Computed values

Within HSE, the (100) surface plane of tetragonal CaRh2Al2 in #127 (11.1 Å film) is found to have a calculated band gap of 0.00 eV.
Ca4Nb4Sn3Ge in Amm2 was studied in HSE, where its density of states within about 0.4 eV of the Fermi level equals 0.475 states/eV per atom.
tetragonal Zr3TiN4H4 in #107 was studied in GGA-PBEsol, where its highest zone-centre vibration of the computed cell equals 1081 cm⁻¹.
A substitutional arsenic impurity at the phosphorus site (As_P) in rhombohedral Zr5P2S4 in #166 (1 in 6) was studied in PET-OMat-S (machine-learned potential) (remark: doubtful: it includes the strain energy of another functional's geometry), where its substitution energy equals 0.77 eV.
SnSiGe2 in Pmc21 was studied in GGA-PBEsol, where its calculated gap between filled and empty levels equals 0.000 eV.
The (100) surface plane of tetragonal BaMg2Ge2 in #139 (6.9 Å film) was studied in DFT-LDA, where its work function equals 3.12 eV.
The (010) surface plane of monoclinic In2AlP3 in #8 (12.2 Å film) was studied in GGA-PBEsol, where its ionization potential equals 5.38 eV.
Within SCAN+rVV10, LuTeH in P-6m2 is found to have a volume of 17.8 Å³ per atom.
A sheet of rhombohedral SiP (silicon phosphide) in #160 (2 layers) was studied in DFT-LDA, where its calculated smallest direct gap equals 1.869 eV. As measured, bulk SiP (Cmc21) has a band gap of 1.71 eV.
Within r²SCAN, a neutral zirconium-on-niobium antisite (Zr_Nb) in monoclinic ZrNbO4 in #12 (36-atom cell) is found to have a mean outward shift of the defect site's first shell of neighbours of 0.022 Å and a largest shift of a host atom of 0.233 Å.
Within HSE, orthorhombic Rb2Au2SeTe in #38 is found to have a volume of 37.5 Å³ per atom.
Within HSE, the (110) surface of RhPd4Ni4 in I4/mmm (11.2 Å film) (remark: doubtful: the cells may be in different spin or electronic states, so their differences needn't come from the stated change) is found to have a net moment of 0.75 μB per atom.
Within HSE, monoclinic Ta2SnTe6 in #12 (remark: doubtful: it includes the strain energy of another functional's geometry) is found to have an energy of formation of -0.35 eV per atom.
A substitutional manganese impurity at the iron site (Mn_Fe) in tetragonal FeNi5P in #123 (1 in 4) was studied in GGA-PBEsol, where its density of states within about 0.4 eV of the Fermi level equals 0.624 states/eV per atom, its spin polarisation near the Fermi level equals -17.15 %, its net spin moment of the cell equals 18.63 μB and its largest spin moment on one atom equals 3.423 μB.
Within HSE12, monoclinic La4SiAs2Se in #10 (remark: doubtful: the average over energy may be far from the value at the Fermi level itself, and can even change the other way) is found to have a density of states within about 0.4 eV of the Fermi level of 0.140 states/eV per atom.
The (001) surface plane of orthorhombic Zr2Pd2Au in #63 (7.3 Å film) was studied in GGA-PBEsol, where its work function equals 4.07 eV.
Within HSE06+D3, a sheet of TiPtSe4 in C2/m (1 layer) is found to have a cleavage energy of 0.30 J/m².
Within r²SCAN, Nb3Si2 in P4/mbm is found to have a lattice constant a of 6.724 Å and a lattice constant c of 3.506 Å.
Within r²SCAN, orthorhombic Sc2Ir3RuAs4 in #21 is found to have an energy of formation of -0.51 eV per atom.
Within BEEF-vdW, a (101) film of Mg2Pt4Pd2B (about 9 Å thick ({111} on the underlying cubic axes), with Ag for the outermost Mg) is found to have a work function of 5.31 eV.
Fe16CoPt11Ni4 in Cm was studied in vdW-DF2, where its density of states within about 0.4 eV of the Fermi level equals 0.906 states/eV per atom, its spin polarisation near the Fermi level equals -29.13 % and its largest spin moment on one atom equals 2.753 μB.
The (100) surface plane of tetragonal CrAl4 in #87 (9.7 Å film) was studied in HSE, where its net moment equals 0.43 μB per atom.
Within HISS, the (110) surface plane of tetragonal Ti5Ni3 in #123 (4.2 Å film) is found to have a work function of 3.96 eV.
A neutral Al-on-Ti antisite (site 2 of 3) in Ti5Al2N3 in R-3m (40-atom cell, from the pure elements) was studied in DFT-LDA (remark: doubtful: it includes the strain energy of another functional's geometry), where its defect formation energy equals 2.14 eV.